Calculated properties

We ran DSH on LiLa2NbO6 (space group P21/c) and found that its calculated minimum vertical band gap is 6.405 eV.

We ran HSE12s on trigonal Mo₂CrNbN₄ (space group P3̄m1, no. 164) and found that its calculated band-gap energy is 0.00 eV.

When cubic CsSbN₂ (space group Fd3̄m, no. 227) is calculated with mBJ, the average electron effective mass is 0.16 mₑ.

We ran r²SCAN on Sc2Hf6AsP3 (space group Amm2) and found that its cell volume per atom is 18.4 Å^3/atom.

We ran PET-OMat-S (machine-learned potential) on tetragonal MoWIr₄Si₂ (space group P4/mmm, no. 123) (remark: without LO-TO splitting) and found that its top zone-centre optical mode is 393 cm-1.

We ran PBEsol on CdSnS (space group P3m1) (+1.2% biaxial strain in the (0001) plane) and found that its average DOS within approximately ±0.2 eV of the Fermi level is 0.329 states/eV per atom, its average band velocity magnitude at EF is 7.494 10⁵ m/s, its ΔE vs. the undeformed cell is 0.967 meV/atom and its average in-plane stress (tensile positive) is 0.649 GPa.

When triclinic C₁₁H₁₅CuCl₂N₂O₂ (space group P1, no. 1) (at a pressure of 4 GPa) is calculated with HSE06+D3(BJ), the calculated band-gap energy is 1.49 eV.

When tetragonal ThCuSbO (space group P4/nmm, no. 129) is calculated with PBEsol, the cell volume per atom is 18.1 Å^3/atom.

We ran PBEsol on ZrO2 (space group P42/nmc) (+1.5% shear strain between [100] and [001]) (remark: doubtful) and found that its harmonic mean of the directional hole effective masses is 1.536 mₑ.

We ran SevenNet-0 (machine-learned potential) on hexagonal W₄AuGeC₂ (space group P6̄m2, no. 187) (remark: without LO-TO splitting) and found that its top zone-centre optical mode is 581 cm-1.

When beta-beryllium monoxide ((100) biaxial strain, ε = +2%) is calculated with SCAN, the cell volume per atom is 7.3 Å^3/atom. Experimentally, unstrained BeO (P42/mnm) has a volume of 6.97 Å³/atom (diffraction).

When tetragonal Cs₂MoOCl₅ (space group I4mm, no. 107) is calculated with r²SCAN, the average electron effective mass is 2.20 mₑ.

When cubic perovskite CsHgCl₃ is calculated with r²SCAN, the calculated band-gap energy is 0.00 eV.

We ran EV93 on anti-ThCr2Si2-type Dy₂BiO₂ (at a pressure of 2.5 GPa) and found that its maximum local spin moment is 4.728 Bohr magnetons.

When monoclinic ZrMoSe₄ (space group Cm, no. 8) is calculated with HSE06+D3(BJ), the calculated band-gap energy is 0.00 eV.

We ran SevenNet-l3i5 (machine-learned potential) on monoclinic Hf₃ZrC₂ (space group Pm, no. 6) (-2% [010] uniaxial strain) and found that its ΔE vs. the undeformed cell is 3.998 meV/atom and its uniaxial stress (tension positive) is -3.756 GPa.

When CoFeAl (space group I4mm) is calculated with SevenNet-l3i5 (machine-learned potential) (remark: doubtful: it relaxed to a cell whose proportions differ from the given one's by over 8%), the bulk modulus is 147 GPa.

When monoclinic Cr₃WTi₂C₆ (space group C2/m, no. 12) (-4.5% [010] uniaxial strain) is calculated with BEEF-vdW, the average DOS within approximately ±0.4 eV of the Fermi level is 0.555 states/eV per atom, the near-EF spin polarization is 31.37 % and the maximum local spin moment is 1.556 Bohr magnetons.

We ran PET-OMat-S (machine-learned potential) on WMoP2As2 (space group Cm) (+2.25% biaxial strain in the (010) plane, other dimensions held) and found that its ΔE vs. the undeformed cell is 17.33 meV/atom and its average in-plane stress (tensile positive) is 7.310 GPa.

When ScIn3S6 (space group R-3) is calculated with revTPSS (remark: doubtful: it includes the strain energy of another functional's geometry), the formation energy is -0.92 eV atom⁻¹.

When orthorhombic C₄H₄I₂ZnN₂ (space group Imma, no. 74) (at a pressure of 6 GPa) is calculated with TASK, the harmonic mean of the directional hole effective masses is 0.466 mₑ.

When Rb2BaCd2S4 (space group C2/m) is calculated with r²SCAN (remark: doubtful), the harmonic mean of the directional hole effective masses is 1.374 mₑ.

When monoclinic In₄TeS₃ (space group P2₁, no. 4) is calculated with vdW-DF-C09, the average electron effective mass is 0.40 mₑ.

We ran LMBJ on rhombohedral CaLi₄Sb₂ (space group R3̄m, no. 166) and found that its harmonic mean of the directional hole effective masses is 0.338 mₑ.